As measured, Cs2ZrCl6 (Fm-3m) has a volume of 31.31 Å³/atom (diffraction). With r²SCAN, we obtain for vacancy-ordered double perovskite Cs2ZrCl6 an atomic volume of 32.2 A^3/atom. With rSCAN, we obtain for Ga2Al3As2Sb3 [Cm] (remark: doubtful: it includes the strain energy of another functional's geometry) a formation enthalpy of -0.36 eV atom⁻¹. With r²SCAN, we obtain for a neutral vacant Mg site (Va_{Mg}) in cubic Mg2Ge (simulation box of 24 atoms) (remark: doubtful) a net μ_spin per cell of 0.295 μB and a highest spin magnetic moment among all atomic sites of 0.026 μB. With LAK, we obtain for N substituting for C (site 8 of 8) in SiC4 [R3m] (1 in 32) a calculated width of the largest electronic gap close to EF of 0.279 eV and a calculated HOMO-LUMO energy gap ΔEHL of 0.000 eV. With SevenNet-0 (machine-learned potential), we obtain for a neutral O vacancy (site 4 of 4) in HfSn3O8 [Pmmm] (24-atom cell, from the pure elements) a formation enthalpy of 4.55 eV. With HSEsol, we obtain for Sb substituting for Ge (Sb_{Ge}) in ordered Ge1.5Si1.5N4 [R3] (substitution level 1/6) (remark: doubtful) a net μ_spin per cell of 0.997 μB. Calculations on an ordered Zr0.5Hf0.5C(10-10) slab [R-3m] (t_film = 3.8 Å) with LDA (remark: doubtful: it includes the strain energy of another functional's geometry) yield a surface energy per unit area of 3.14 J m-2. With GGA-PBEsol, we obtain for Rb2PbSnCl6 [P4/m] a harmonic mean of the directional hole effective masses of 0.207 m₀. With GGA-PBEsol, we obtain for ordered Zr0.5Ti0.5Si [Pmn2_1] a formation enthalpy of -0.92 eV atom⁻¹. Calculations on Eu3Zn6AsP5 [P31m] with MACE-MPA-0 (machine-learned potential) yield a formation enthalpy of -0.74 eV atom⁻¹. With r²SCAN, we obtain for ordered SrHf0.5Zr0.5O3 [I4/m] (remark: doubtful: it includes the strain energy of another functional's geometry) a mixing enthalpy with respect to I4/mcm SrHfO3 and I4/mcm SrZrO3 of 0.176 meV/atom. Calculations on Ga substituting for Si (Ga_{Si}) in beta-Y2Si2O7 (12.5% Ga substitution) with GGA-PBE yield a calculated width of the largest electronic gap close to EF of 4.726 eV and a calculated HOMO-LUMO energy gap ΔEHL of 0.000 eV.